First-principles data

Mg₂Tm in P4/nmm by r2SCAN (remark: 4f moments left out; the magnetic order is undecided) -> largest site-resolved magnetic moment 0.20 Bohr magnetons, μ_0M_s 0.06 T, Fermi-level spin polarization magnitude 28 %, energy by which FM order is favored over the best competing order 4 meV per magnetic atom
Ru₂EuAs₂ in I4/mmm by r2SCAN -> largest site-resolved magnetic moment 6.82 Bohr magnetons, μ_0M_s 0.86 T, Fermi-level spin polarization magnitude 32 %, energy by which FM order is favored over the best competing order 11 meV per magnetic atom [measured: saturation moment per atom = 1.352 μB (polycrystal, 2 K, SQUID magnetometry in 10 kOe)]
MgScLa₂Sb₂ in P4̄m2 by r2SCAN+rVV10 -> largest site-resolved magnetic moment 0.07 Bohr magnetons, μ_0M_s 0.01 T, Fermi-level spin polarization magnitude 0.0 %, energy by which FM order is favored over the best competing order 0.0 meV per magnetic atom
Mn₃TcSb₂ in P4̄m2 by r2SCAN -> largest site-resolved magnetic moment 4.01 Bohr magnetons, μ_0M_s 0.47 T, Fermi-level spin polarization magnitude 26 %, energy by which FM order is favored over the best competing order -55.2 meV per magnetic atom
CmZnAsO in P4/nmm by r2SCAN -> largest site-resolved magnetic moment 6.34 Bohr magnetons, μ_0M_s 0.00 T, energy by which FM order is favored over the best competing order -25 meV per magnetic atom
LaCuO3 in R-3c by r2SCAN -> largest site-resolved magnetic moment 0.71 Bohr magnetons, μ_0M_s 0.00 T, energy by which FM order is favored over the best competing order -90 meV per magnetic atom
Al₄ThPr₂ in Immm by r2SCAN (remark: 4f moments left out) -> largest site-resolved magnetic moment 0.18 Bohr magnetons, μ_0M_s 0.07 T, Fermi-level spin polarization magnitude 39 %, energy by which FM order is favored over the best competing order 7 meV per magnetic atom
NbFeRa₂O₆ in Fm3̄m by r2SCAN -> largest site-resolved magnetic moment 3.96 Bohr magnetons, μ_0M_s 0.00 T, energy by which FM order is favored over the best competing order -29 meV per magnetic atom
Hf6Co7Ga16 in Fm-3m by r2SCAN -> largest site-resolved magnetic moment 0.70 Bohr magnetons, μ_0M_s 0.12 T, Fermi-level spin polarization magnitude 50 %
TiRu₂Sb in I4/mmm by r2SCAN+rVV10 -> largest site-resolved magnetic moment 0.47 Bohr magnetons, μ_0M_s 0.19 T, Fermi-level spin polarization magnitude 88 %, energy by which FM order is favored over the best competing order 2 meV per magnetic atom
Sr2CoO4 in I4/mmm by r2SCAN+U (remark: the magnetic order is undecided) -> largest site-resolved magnetic moment 2.51 Bohr magnetons, μ_0M_s 0.38 T, Fermi-level spin polarization magnitude 100 %, energy by which FM order is favored over the best competing order 2 meV per magnetic atom
AlGdSi in P6̄m2 by r2SCAN -> largest site-resolved magnetic moment 7.12 Bohr magnetons, μ_0M_s 0.00 T, Fermi-level spin polarization magnitude 0.0 %, energy by which FM order is favored over the best competing order -22 meV per magnetic atom